Calculated properties

[HSE06@PBE] hexagonal Na3Sb (P63/mmc), (0001) surface, 14.3 Å film: calculated band gap = 1.08 eV [experiment: bulk Na3Sb (α, P63/mmc): band gap = 1.1 eV]
[vdW-DF-cx] rutile-type CrO2: calculated band gap = 0.00 eV
[AM05] In2Te5, ultrathin sheet: calculated band gap = 1.14 eV
[HSEsol] ZnO, (100)-cut slab, ~11 Å thick, outermost Zn replaced by Cu (remark: doubtful: a missing or small moment may come from starting with too little spin, or none): calculated band gap = 0.00 eV
[HSE06@PBE] zinc-blende BP (F-43m), (110) surface, 9.6 Å film: calculated band gap = 1.32 eV [experiment: bulk BP (adamantine, F-43m): band gap = 2.0 eV (300 K)]
[SCAN] cubic SrSi2: calculated band gap = 0.00 eV [experiment: band gap = 0.04 eV (polycrystal, electrical transport)]
[HSE03] Sc2CS (No. 156): calculated band gap = 1.89 eV
[PW91] CuPt-ordered InGaAs2 (No. 160), (11-20) surface plane, film thickness 6.2 Å: calculated band gap = 0.31 eV [experiment: bulk Ga0.5In0.5As (alloy, F-43m): band gap = 0.81 eV]
[RPBE] Y3LuO3S3 (Pm): calculated band gap = 2.11 eV
[HSE06+D3(BJ)] delta-GaSe, ultrathin sheet, thickness 1 layer: calculated band gap = 2.97 eV [experiment: GaSe (P63mc): band gap = 3.0 eV (film, 2 layers, 77 K, scanning tunnelling spectroscopy)]
[PBEsol] beta-Ge3N4 (P63/m): calculated band gap = 1.98 eV
[vdW-DF] 6H-CdI2 (No. 164): calculated band gap = 2.22 eV [experiment: CdI2 (phase not stated): band gap = 3.48 eV]
[HSE06@PBE] wurtzite GaN (P63mc), (10-10) surface, 8.4 Å film: calculated band gap = 2.64 eV [experiment: bulk GaN (wurtzite, P63mc): band gap = 3.4 eV (optical)]
[HSE06@PBE] Mg2SSe (R-3m): calculated band gap = 2.95 eV
[HSE06] In4AsP3 (No. 215): calculated band gap = 0.97 eV
[PBE0@PBE] In6Se5S (No. 8): calculated band gap = 1.63 eV